{"formula": "Y2O3", "sg": "P6/mmm", "case": "started as P321", "measured": "Y2O3 (Ia-3): band gap 5.6 eV (approximate value)", "xc": "DFT (PBE)", "calculated E_g (direct) [eV]": 2.213}
{"formula": "trigonal Ga3AlN4", "sg": "P3m1", "measured": "Ga3AlN4 (alloy, P63mc): band gap 3.95 eV (film, 106 nm, 300 K, spectroscopic ellipsometry)", "xc": "GW (G0W0 from PBE)", "calculated E_g (direct) [eV]": 3.611}
{"formula": "orthorhombic AlBN2", "sg": "Amm2", "xc": "vdW-DF-cx", "calculated E_g (direct) [eV]": 3.060}
{"formula": "WMoTe4", "case": "2D form", "xc": "HSE06@PBE", "calculated E_g (direct) [eV]": 1.693}
{"formula": "c-silicon", "measured": "smallest direct gap 3.38 eV (298 K, approximate, transition at zone centre, electromodulation reflectance)", "xc": "PBE0", "calculated E_g (direct) [eV]": 4.080}
{"formula": "rhombohedral HfSiC2", "sg": "R3m", "case": "+3.38% [11-20]/[1-100] shear strain", "xc": "DFT (PBE)", "calculated E_g (direct) [eV]": 1.249}
{"formula": "GaInN2", "sg": "P3m1", "measured": "In0.5Ga0.5N (alloy, wurtzite, P63mc): band gap 1.75 eV (film, 295 K, optical absorption)", "xc": "HSE06 hybrid DFT", "calculated E_g (direct) [eV]": 1.408}
{"formula": "orthorhombic diphosphorus trioxide", "sg": "Pccn", "xc": "HSE03", "calculated E_g (direct) [eV]": 2.963}
{"formula": "cubic rubidium niobate", "xc": "r2SCAN+rVV10", "calculated E_g (direct) [eV]": 2.380}
{"formula": "tetragonal tin(IV) sulfide", "sg": "I-42d", "measured": "SnS2 (CdI2 type (C6), P-3m1): smallest direct gap 2.88 eV (direct transition, optical absorption)", "xc": "HSE06@PBE", "calculated E_g (direct) [eV]": 2.597}
{"formula": "Mo2Se3Te", "sg": "P3m1", "case": "-1.2% biaxial strain in the (0001) plane", "measured": "Mo2Se3Te (alloy, P63/mmc): optical gap 1.42 eV (1 layer, photoluminescence peak)", "xc": "PBE+D2", "calculated E_g (direct) [eV]": 1.205}
{"formula": "BeCd4Zn3Te8", "sg": "Pm", "xc": "r2SCAN+D4", "calculated E_g (direct) [eV]": 1.687}
{"formula": "LiI", "sg": "P63mc", "measured": "LiI (P63mc): optical gap 6.12 eV (film, exciton spectrum)", "xc": "DFT (PBE)", "calculated E_g (direct) [eV]": 4.488}
{"formula": "Pb3ZrTi2O9", "sg": "Pmm2", "xc": "DFT (PBEsol)", "calculated E_g (direct) [eV]": 2.292}
{"formula": "orthorhombic BaSrZr2O6", "sg": "Amm2", "xc": "DFT-LDA", "calculated E_g (direct) [eV]": 3.449}
{"formula": "LuAlO3", "sg": "C2/m", "xc": "HSE06@PBE", "calculated E_g (direct) [eV]": 6.243}
{"formula": "γ-InSe", "sg": "R3m", "measured": "smallest direct gap 1.35 eV (rhombohedral)", "xc": "rev-vdW-DF2", "remark": "doubtful: the gap is so narrow that the bands may be crossed or inverted", "calculated E_g (direct) [eV]": 0.139}
{"formula": "monoclinic GeSiO4", "sg": "P2", "case": "-1.5% strain along the [001] axis, no transverse cell relaxation", "xc": "DFT (PBEsol)", "calculated E_g (direct) [eV]": 4.262}
{"formula": "trigonal MgZn5Se6", "sg": "P3m1", "case": "(10-10)-plane biaxial strain: +0.8%", "xc": "HSE06@PBE", "calculated E_g (direct) [eV]": 2.536}
{"formula": "cubic Sn3SiC4", "sg": "P-43m", "xc": "DFT (PBE)", "calculated E_g (direct) [eV]": 1.675}
{"formula": "arsenic selenide", "case": "2D form", "xc": "DFT (PBE)", "calculated E_g (direct) [eV]": 0.881}
{"formula": "rhombohedral MgGeSi2O6", "sg": "R3", "xc": "DFT (PBE)", "calculated E_g (direct) [eV]": 3.646}
{"formula": "trigonal CdZn3Se4", "sg": "P3m1", "measured": "CdZn3Se4 (alloy, F-43m): band gap 2.46 eV (film, 15 K, photoluminescence)", "xc": "DFT (PBEsol)", "calculated E_g (direct) [eV]": 0.618}
{"formula": "trigonal Cs3SbAsCl9", "sg": "P3m1", "xc": "DFT (PBE)", "calculated E_g (direct) [eV]": 2.535}
{"formula": "luzonite AlGa3As4", "measured": "Ga0.75Al0.25As (alloy, F-43m): band gap 1.81 eV (film, 300 K, direct, reflectivity)", "xc": "PBE+D3", "calculated E_g (direct) [eV]": 0.452}
{"formula": "LuTaS2Se2", "case": "sheet, +1% biaxial strain in its plane", "xc": "RPBE", "remark": "doubtful: the gap is so narrow that the bands may be crossed or inverted", "calculated E_g (direct) [eV]": 0.106}
{"formula": "rutile TiO2", "sg": "P42/mnm", "measured": "smallest direct gap 3.2 eV (rutile)", "xc": "TPSS", "calculated E_g (direct) [eV]": 1.940}
{"formula": "monoclinic SiSn", "sg": "Cm", "case": "+2% biaxial strain in (001), no Poisson relaxation", "xc": "PBE0", "remark": "doubtful: the step to a band edge, which was taken from another method's bands, may not hold here", "calculated E_g (direct) [eV]": 1.131}
{"formula": "rhombohedral InGaSSe", "sg": "R3m", "xc": "HSE06@PBE", "calculated E_g (direct) [eV]": 1.558}
{"formula": "orthorhombic In2AlP2Sb", "sg": "Imm2", "xc": "PBE0", "calculated E_g (direct) [eV]": 1.626}
{"formula": "orthorhombic Pb5MgS4Se2", "sg": "Amm2", "xc": "rev-vdW-DF2", "calculated E_g (direct) [eV]": 0.885}
{"formula": "rhombohedral LiInPI", "sg": "R3m", "case": "at 2 GPa", "xc": "HSE06@PBE", "calculated E_g (direct) [eV]": 1.568}